Simulation summary

Task: estimate the SevenNet-l3i5 (machine-learned potential) result for InAg<sub>7</sub>O<sub>4</sub> [#12] (remark: doubtful: it relaxed to a cell whose proportions differ from the given one's by over 8%).
Answer: arithmetic mean of the Voigt and Reuss shear moduli 4.59 GPa, isotropic Young's modulus in the Voigt–Reuss–Hill (VRH) scheme 13.18 GPa, Poisson's ratio (Hill) 0.435, polycrystalline P-wave velocity 2.417 km s⁻¹, shear sound speed (polycrystalline) 0.820 km s⁻¹ and Debye temperature from elastic wave velocities 104.2 K

Task: estimate the PBEsol result for SnBi [#119].
Answer: near-Fermi-level density of states (DOS, window half-width ≈ 0.2 eV) 0.534 states/eV per atom and avg. Fermi velocity v<sub>F</sub> 10.76 10⁵ m/s

Task: estimate the GW (G0W0@PBE) result for NaCl-type BaTe.
Answer: computed band gap 2.49 eV

Q: What does LDA give for SrSi<sub>2</sub> [#166]?
A: The elastic stiffness constant C<sub>33</sub> is 100.3 GPa, the elastic stiffness constant C<sub>44</sub> is 47.75 GPa, the Poisson's ratio (Hill) is 0.236, the polycrystalline P-wave velocity is 5.842 km s⁻¹, the shear sound speed (polycrystalline) is 3.436 km s⁻¹ and the Debye temperature from elastic wave velocities is 398.5 K.
Measurements on SrSi2 (P4332) find a Debye temperature of 380 K (polycrystal, from elastic constants, quoted from Hashimoto et al.).

Q: What does PBEsol give for CoPd<sub>3</sub>Fe<sub>2</sub> [#38]?
A: The volume per atom is 13.1 Å3/atom.

Task: estimate the revTPSS result for SnGeO<sub>4</sub> [#30] (under biaxial strain of +3% in the (001) plane, other dimensions fixed).
Answer: computed band gap 0.78 eV

Task: estimate the MACE-MPA-0 (machine-learned potential) result for SnSi3C4 [P-43m] (+1% biaxial strain in the (111) plane).
Answer: E<sub>strained</sub> − E<sub>unstrained</sub> 3.049 meV/atom and mean biaxial stress (tension positive) 4.097 GPa

Q: What does PBE give for scheelite-type AgTcO<sub>4</sub> (under uniaxial strain of +3% in the [001] direction, other dimensions fixed) (remark: doubtful)?
A: The direction-averaged hole mass m<sub>h</sub> (harmonic mean) is 2.426 m0.

Q: What does PBEsol give for NaSbF<sub>6</sub> [#225]?
A: The computed minimum direct band gap is 4.989 eV.

Q: What does PBEsol give for Si<sub>11</sub>GeN<sub>16</sub> [#1]?
A: The conduction-band effective mass is 0.62 m0.

Task: estimate the PBEsol result for a sheet of As2S3 (remark: doubtful: it includes the strain energy of another functional's geometry).
Answer: formation energy -0.11 eV per atom

Q: What does PBEsol give for HfTiIr<sub>2</sub>Si<sub>4</sub> [#6] (-1% (001) biaxial strain)?
A: The a-axis lattice constant is 4.640 Å, the unit-cell edge length b is 3.826 Å, the c lattice constant is 6.483 Å, the ρ is 10.43 g/cc, the mean nearest-neighbour distance is 2.404 Å and the distance from silicon to the closest atom in its first coordination shell is 2.374 Å.